Formula	Space group	Case	Theory	Remark	Result	experimental value
Ba2LaTaO6	R-3, #148	biaxial ε_∥ = -1%, (11-20) plane	HSE	-	mean atomic volume 16 Å3/atom	-
stannite-type CZGeSe	-	at 0.5 GPa	HSEsol	-	calculated E_gap 0.8 eV	Cu2ZnGeSe4 (I-4) at ambient pressure: band gap 1.38 eV (powder, diffuse reflectance)
Au9Zn2	C2/m, #12	-	r2SCAN+rVV10	doubtful: it includes the strain energy of another functional's geometry	E_form -0.1 eV per atom	-
8H-SiC	P63mc	-1.6% biaxial strain in the (11-20) plane	WC	-	m_h* (harmonic average over directions) 0.588 m0	unstrained SiC (6H, P63mc): hole mass 1 m_e (single overall value)
Pt7Pd2	P-31m, #162	-	r²SCAN	-	mean atomic volume 15 Å3/atom	-
Au3Cu4In2	C2/m, #12	-	SevenNet-l3i5 (machine-learned potential)	-	softest optical mode frequency at q = 0 (negative if unstable) 29.42 cm^-1	-
TaWNb2Si4Sb4	I4mm, #107	-	PET-OMat-S (machine-learned potential)	-	softest optical mode frequency at q = 0 (negative if unstable) 90.88 cm^-1	-
Ta5CoSi2	P-4m2	-	HSE	-	calculated E_gap 0.0 eV	-
CeBiTe	P4/nmm, #129	-	GGA-PBEsol	-	calculated E_gap 0.0 eV	-
Ge3SiC2	Cm	at 7.5 GPa	r2SCAN-L	-	D(E) averaged from about 0.2 eV below to about 0.2 eV above E_F 0.061 states/eV per atom	-
Mn5Pt	P-62m, #189	fixed Mn5Ni cell	r²SCAN	-	D(E) averaged from about 0.2 eV below to about 0.2 eV above E_F 1.093 states/eV per atom; Voigt–Reuss–Hill shear modulus 179.9 GPa; isotropic Young's modulus in the Voigt–Reuss–Hill (VRH) scheme 474.3 GPa; elastic constant C11 665.0 GPa; elastic constant C12 374.3 GPa; elastic constant C13 269.7 GPa	-
cubic calcium difluoride	-	uniaxially strained by -1% along [111]	GGA-PBEsol	-	electron band mass 0.55 m0	-